Simulation summary

When MgRhTl (Pmma) is calculated with DFT (r2SCAN), the theoretical density is 8.92 g/cm³, the crystal binding energy relative to isolated atoms is 3.30 eV per atom and the DOS at E_F is 0.543 per eV per atom.

When Nb5Ru3 (Im-3m) is calculated with DFT (r2SCAN), the theoretical density is 9.83 g/cm³, the ΔE vs. competing phases is 3 meV per atom, the crystal binding energy relative to isolated atoms is 6.66 eV per atom and the DOS at E_F is 0.70 per eV per atom.

We ran DFT (r2SCAN) on MgCuLaS3 (Cmcm) and found that its shear elastic modulus is 36 GPa and its Young's modulus is 94 GPa.

When a (100)-oriented surface of V32N3 (P2/m) is calculated with DFT (r2SCAN), the surface energy is 2.84 J/m2.

We ran a learned potential, on a structure that the potential relaxed and DFT didn't on Tm6Ni16Si7 (Fm-3m) and found that its mean atomic volume of the structure optimised with a machine-learned potential and not with DFT is 13.51 A^3/atom, its MLIP formation energy (MLIP-relaxed structure, no DFT relaxation) is -0.702 eV per atom and its ML-potential decomposition energy (negative if stable, structure relaxed by the potential and not by DFT) is 0.0 meV per atom.

When Zn3MgO4 (Pmn21) is calculated with r²SCAN+rVV10, the mean atomic volume is 11.7 A^3/atom.

When a (100)-oriented surface of Sc2RbCsO4 (P4mm) is calculated with r²SCAN+rVV10, the surface energy is 0.83 J/m2.

In experiments on AgNO3 (Pbca), the volume is 12.97 Å³/atom (diffraction). When orthorhombic silver nitrate is calculated with r²SCAN+rVV10, the mean atomic volume is 12.2 A^3/atom.

When a (110)-oriented surface of Hf2Sb (Pnnm) is calculated with DFT (r2SCAN), the surface energy is 1.58 J/m2.

When a neutral missing nitrogen atom (v_N) in Nb3Zr5N8 (Im-3m) (N-rich growth conditions) is calculated with DFT-PBEsol, the formation energy is 1.08 eV.

We ran DFT (r2SCAN) on GaNi2Si (P-6m2) and found that its theoretical density is 6.73 g/cm³, its crystal binding energy relative to isolated atoms is 4.54 eV per atom and its DOS at E_F is 0.511 per eV per atom.

When IrSiS (P21/c) is calculated with DFT (r2SCAN), the hole effective mass in the heaviest direction is 1.09 m_0, the vertical energy spacing from the valence band edge to the next band below is 0.00 eV, the minimum splitting between the top two valence bands near the VBM is 0.00 eV and the depth of the highest opposite-spin valence state below the valence band maximum is 0.00 eV.